Within PET-OMat-S (machine-learned potential), TiZrGeSi3 (C2, monoclinic) is found to have an incompressibility of 120 GPa. cubic AlN (F-43m, cubic) (+3.38% [110]/[001] shear strain) was studied in GW (G0W0@r²SCAN), where its calculated band gap E_g equals 4.86 eV. As measured, unstrained AlN (zinc blende, F-43m) has a band gap of 5.34 eV (indirect). Within GGA-PBEsol, Lu4NO3 (Pm-3m) is found to have a cell volume per atom of 12.6 A^3/atom. Within GFN1-xTB (tight binding), Si2Ge3C (Imm2, orthorhombic) (+1% biaxial strain in (001), no Poisson relaxation) (remark: without LO-TO splitting) is found to have a highest Γ-point phonon frequency of 480 cm^-1. Within PBE0, langasite-type Ca3Ga3Si2TaO14 is found to have a cell volume per atom of 12.4 A^3/atom. In experiments on it, the volume is 12.35 Å³/atom (diffraction). CdRb2F2I2 (I4/mmm, tetragonal) was studied in r²SCAN+D3(BJ), where its effective mass of electrons equals 0.42 m_e. Within HSE, BaO (P63mc, hexagonal) is found to have a calculated minimum vertical band gap of 3.775 eV. Experimentally, BaO (NaCl type, Fm-3m) has a smallest direct gap of 3.98 eV (single crystal, 2 K, direct gap at X point). Pt3Ag5 (R-3m) was studied in optB88-vdW, where its heat of formation equals -0.03 eV atom⁻¹. Ba2MoZnN (P4/mmm) was studied in HISS, where its calculated band gap E_g equals 0.00 eV. Within LAK, cubic Laves phase Cr2Zr is found to have a calculated band gap E_g of 0.00 eV. Within GGA-PBEsol, AlTa4Si (I422, tetragonal) is found to have an in-plane ρ_0 × λ (⊥ c) of 17.70 10⁻¹⁶ Ω m², a (ρλ)_c of 8.511 10⁻¹⁶ Ω m², a ν_VRH of 0.257, a polycrystalline longitudinal sound velocity of 5.283 km s⁻¹, a polycrystalline transverse sound velocity of 3.021 km s⁻¹ and a θ_D from the mean sound velocity of 394.2 K. Within r²SCAN, Pt3Co (C2/m, monoclinic) is found to have a lattice parameter along the a axis of 9.088 Å, a unit cell dimension b of 2.743 Å, a c-axis length of 4.727 Å, a mass density of 18.47 g/cc, an average distance from each atom to its closest neighbor of 2.696 Å and a β (conventional cell) of 100.6 °. Within GGA-PBEsol, AlBP2 (R3m) (+2% uniaxial strain along [0001]) (remark: without LO-TO splitting) is found to have a highest Γ-point phonon frequency of 684 cm^-1. Al2InP3 (I-4m2, tetragonal) (+2% biaxial strain in (001), no Poisson relaxation) was studied in DD-PBE0, where its calculated minimum vertical band gap equals 2.387 eV. Within vdW-DF3-opt2, TiNbVW (F-43m) is found to have a mean density of states in a window of roughly ±0.2 eV centred on E_F of 1.657 states/eV per atom, a mean Fermi speed of 3.864 10⁵ m/s, a polycrystalline shear modulus in the Voigt-Reuss-Hill approximation of 47.15 GPa, a Young's modulus (Voigt–Reuss–Hill average) of 130.7 GPa, an elastic stiffness coefficient c11 of 272.1 GPa and an elastic stiffness coefficient c12 of 150.3 GPa. Within rev-vdW-DF2, CaCl2 (R-3m, rhombohedral) (remark: doubtful: two programs disagree under rev-vdW-DF2) is found to have a κ_lat ⊥ c at 300 K of 4.406 W/m-K and a lattice thermal conductivity in the c direction at 300 K of 1.334 W/m-K. When CaCl2 (Pnnm) is measured, the thermal conductivity is 0.04 W/(cm K). TiS (P-6m2, hexagonal) was studied in LDA, where its cell volume per atom equals 14.0 A^3/atom. Experimentally, TiS (R-3m) has a volume of 14.86 Å³/atom (diffraction). TiCuZnCd (Pmmm) (on the lattice of TiCuZnAl) was studied in GGA-PBEsol (remark: without LO-TO splitting), where its highest Γ-point phonon frequency equals 305 cm^-1. Within PET-MAD-S 1.6 (machine-learned potential), InAuScLi (F-43m, cubic) is found to have an incompressibility of 84 GPa. Within HSE, Zn2PBr (I-42d, tetragonal) ([001] axis strained by -1.5%, remaining dimensions unchanged) is found to have a calculated minimum vertical band gap of 2.928 eV. IrCoGeSi (Pmn21) was studied in PET-OMat-S (machine-learned potential) (remark: doubtful: it relaxed to a cell whose proportions differ from the given one's by over 8%), where its incompressibility equals 173 GPa. Within G0W0+BSE, BP (R-3m, rhombohedral) is found to have a n_BSE(589 nm) of 3.203. Experiment gives BP (F-43m) a refractive index of 3.26 (at 514.5 nm, 298 K, Brewster angle). ZnHgCd2Te4 (Amm2, orthorhombic) was studied in r²SCAN, where its effective mass of electrons equals 0.06 m_e. Co5AlTa2 (C222, orthorhombic) (uniaxially strained by +2.4% along [100]) was studied in GGA-PBEsol, where its lowest q = 0 optical phonon frequency ν_opt (minus sign if imaginary) equals 84.45 cm^-1.